DFT results

Calculations on cubic tetranickel nitride (-2.4% biaxial strain in the (001) plane) with HSE06 yield a calculated E_gap of 0.00 eV.
Calculations on orthorhombic Ga2Al2N3As in Pmm2, no. 25 with PBEsol yield a calculated E_gap of 0.00 eV.
Calculations on tetragonal HgZnTe2 in P-4m2, no. 115 with MS2 yield a calculated E_gap of 0.24 eV.
With HSE06, we obtain for hexagonal SnMgSe2 in P63mc, no. 186 (+1.6% uniaxial strain along [1-100], other dimensions held) a calculated E_gap of 1.51 eV.
Calculations on Pb2SnBr6 in R-3m (at 3 GPa) with mTASK yield a calculated E_gap of 3.54 eV.
Calculations on KSc2F7 in Cmmm with HSE06 yield a calculated E_gap of 8.34 eV.
Calculations on tetragonal RbAgZnO2 in I4mm, no. 107 (on the lattice of RbKZnO2) with evGW0@r2SCAN yield a calculated E_gap of 1.49 eV.
With HSE06, we obtain for trigonal Mg3Hg5S6Se2 in P3m1, no. 156 a calculated E_gap of 0.61 eV.
Calculations on trigonal Ti2ZrS3Se3 in P3m1, no. 156 (at 2 GPa) with rVV10 yield a calculated E_gap of 0.00 eV.
Calculations on rhombohedral In4AlPAs4 in R3m, no. 160 (-1% uniaxial strain along [11-20]) with HSE06 yield a calculated E_gap of 0.91 eV.
Calculations on tetragonal LaRhAl4Si2 in P4/mmm, no. 123 with PBEsol+DMFT yield a calculated E_gap of 0.00 eV.
Calculations on monoclinic Zr2PbGeS6Se2 in Cm, no. 8 (-0.5% biaxial strain in the (100) plane) with r2SCAN+D3(BJ) yield a calculated E_gap of 0.66 eV.
With GW (G0W0 from PBEsol), we obtain for cubic Ba2SrWO6 in Fm-3m, no. 225 a calculated E_gap of 4.34 eV.
Experiment gives Ga3P2Sb (alloy, F-43m) a band gap of 1.65 eV (film). With HSE12, we obtain for Ga3P2Sb in Cm a calculated E_gap of 0.89 eV.
With mBEEF, we obtain for orthorhombic WTi2C3 in Amm2, no. 38 a calculated E_gap of 0.00 eV.
With HSE06, we obtain for gamma-germanium(IV) nitride a calculated E_gap of 3.47 eV.
Calculations on monoclinic SnSiP2 in Cm, no. 8 with LDA yield a calculated E_gap of 0.00 eV.
As measured, AuSe (C2/m) has a band gap of 0.7 eV (β, bulk). With HISS+SOC, we obtain for beta-AuSe in C2/m (remark: doubtful) a calculated E_gap of 0.45 eV.
Calculations on orthorhombic SnPbSi in Imm2, no. 44 with OFR2 yield a calculated E_gap of 0.00 eV.
Calculations on tetragonal Hf3Si2 in P4/mbm, no. 127 with r2SCAN yield a calculated E_gap of 0.00 eV.
Calculations on monoclinic NiPt2Au9 in C2/m, no. 12 with HSE06 yield a calculated E_gap of 0.00 eV.
Calculations on monoclinic KTlCu4Nb2S8 in Pm, no. 6 (+1% biaxial strain in the (100) plane) with DD-RSH-CAM+SOC yield a calculated E_gap of 3.06 eV.
With r2SCAN, we obtain for tetragonal Cd4SnS5 in I4/mmm, no. 139 (at 0.5 GPa) a calculated E_gap of 0.00 eV.
Measurements on unstrained GeBi4Te7 (P-3m1) find a band gap of 0.22 eV (0 K, intrinsic conductivity against temperature). With evGW0@PBEsol, we obtain for GeBi4Te7 in P-3m1 (-2.4% uniaxial strain along [11-20]) a calculated E_gap of 0.78 eV.